{"compound": "BaAg3Pb", "space_group": "I4mm", "method": "PET-OMAD-S (machine-learned potential)", "cell volume per atom [Å3/atom]": 26.1}
{"compound": "V4AuC2S", "space_group": "P-6m2", "method": "PBEsol", "cell volume per atom [Å3/atom]": 11.5}
{"compound": "NaAlSe₂", "space_group": "C2", "system": "uniaxial strain ε = -1.2% along [010]", "method": "PBEsol", "cell volume per atom [Å3/atom]": 36.4, "measured": "unstrained NaAlSe2 (C2/c): volume = 24.88 Å³/atom (diffraction)"}
{"compound": "vacancy-ordered double perovskite Cs₂SnBr₆", "method": "AM05", "cell volume per atom [Å3/atom]": 35.4}
{"compound": "BaCa", "space_group": "R3̄m", "method": "LDA", "cell volume per atom [Å3/atom]": 45.0}
{"compound": "K₂H₂Te", "space_group": "C2/c", "method": "PBEsol", "cell volume per atom [Å3/atom]": 26.1}
{"compound": "Ga₅P₂As₃", "space_group": "I4̄m2", "method": "PET-OMat-S (machine-learned potential)", "cell volume per atom [Å3/atom]": 22.6}
{"compound": "chalcopyrite LiGaSe₂", "method": "r2SCAN", "cell volume per atom [Å3/atom]": 23.3, "measured": "LiGaSe2 (Pna21): volume = 22.98 Å³/atom (diffraction)"}
{"compound": "CaZn2In", "space_group": "Fm-3m", "method": "WC", "cell volume per atom [Å3/atom]": 19.8}
{"compound": "TiMo₃Si₂C₆", "space_group": "P3m1", "system": "uniaxial strain ε = +1.5% along [0001]", "method": "MACE-MPA-0 (machine-learned potential)", "cell volume per atom [Å3/atom]": 12.1}
{"compound": "K5H4F", "space_group": "R-3m", "method": "PBEsol", "cell volume per atom [Å3/atom]": 21.1}
{"compound": "BaCaCdS₃", "space_group": "Cmcm", "method": "r2SCAN", "cell volume per atom [Å3/atom]": 26.1}
{"compound": "HfSc₂Au", "space_group": "P4/mmm", "method": "MS-B86bl", "cell volume per atom [Å3/atom]": 21.4}
{"compound": "HfAu2Cu", "space_group": "P4/mmm", "method": "r2SCAN", "cell volume per atom [Å3/atom]": 16.8}
{"compound": "Nb₂Mo₃", "space_group": "I4/mmm", "method": "r2SCAN", "cell volume per atom [Å3/atom]": 16.5}
{"compound": "La2ScZrP4", "space_group": "P2/m", "method": "r2SCAN", "cell volume per atom [Å3/atom]": 22.7}